First-principles data

Crystal & Space group & Case & Functional & Volume per atom [Å3/atom] & measured \\
\hline
CrSi2-type HfSn2 & - & -1.2% equibiaxial strain in (0001) & r2SCAN+SOC & 21.8 & - \\
BST50 & I4mm, no. 107 & - & PBEsol & 12.3 & - \\
copper & - & - & GFN1-xTB (tight binding) & 14.0 & volume 11.58 Å³/atom (diffraction) \\
Al3B3N5Sb & Cm & - & PET-MAD-S 1.6 (machine-learned potential) & 11.1 & - \\
HgZnS2 & P3m1, no. 156 & ordered P3m1 structure with 38% unlike-atom pairs & Stillinger-Weber (force field) & 22.3 & - \\
HfMoN2 & P-6, no. 174 & - & SevenNet-l3i5 (machine-learned potential) & 11.6 & - \\
MoNbS4 & P-6m2, no. 187 & - & rVV10 & 19.3 & - \\
silicon dioxide & Pna21, no. 33 & - & non-SCC DFTB (tight binding) & 13.9 & SiO2 (P3121): volume 12.56 Å³/atom (diffraction) \\
Pb2HfZrO6 & I4mm, no. 107 & - & MACE-MPA-0+D3(BJ) (machine-learned potential) & 14.6 & - \\
beta-GaS & P63/mmc & +1.5% biaxial strain in the (0001) plane & PET-MAD-S 1.6+D3(BJ) (machine-learned potential) & 21.9 & unstrained GaS (P63/mmc): volume 21.57 Å³/atom (diffraction) \\
MoIr & P-6m2 & - & MACE-MPA-0 (machine-learned potential) & 14.8 & MoIr (Pmma): volume 14.64 Å³/atom (diffraction) \\
Sc2InN3 & P-3m1, no. 164 & +1.2% equibiaxial strain in (0001) & PBE & 12.2 & - \\
Cd3HgZn2S6 & Cm & -1.2% uniaxial strain along [100] & r2SCAN & 23.4 & - \\
ThCu2 & P6/mmm, no. 191 & - & r2SCAN & 19.2 & volume 19.02 Å³/atom (diffraction) \\
Ge2SbInS5 & P3m1, no. 156 & - & rev-vdW-DF2 & 21.8 & - \\
BiInSb2S6 & R3m, no. 160 & pressure: 2 GPa & PBE+D3(BJ) & 22.7 & - \\
Cu12As4S13 & I-43m, no. 217 & +1% equibiaxial strain in (001) & PET-OMAD-S (machine-learned potential) & 17.6 & unstrained Cu12As4S13 (I-43m): volume 18.24 Å³/atom (diffraction) \\
Co3NiSi8 & Cmmm, no. 65 & +1% equibiaxial strain in (001) & LDA & 12.5 & - \\
ScGa2BP4 & Pm, no. 6 & - & PBEsol & 19.1 & - \\
MnCo4Ni3 & P-4m2, no. 115 & -1.5% equibiaxial strain in (100) & MEAM (force field) & 11.0 & - \\
TiGeO4 & Cmmm, no. 65 & - & PBEsol & 9.9 & - \\
Cu2HOI & Pnma & - & SevenNet-0 (machine-learned potential) & 19.0 & - \\
MnNbAs2 & P-3m1, no. 164 & -1% equibiaxial strain in (0001) & MACE-MPA-0 (machine-learned potential) & 16.8 & - \\
CrBiMoSb3 & Pm, no. 6 & uniaxial strain ε = +1.2% along [100] & MACE-MPA-0 (machine-learned potential) & 24.2 & - \\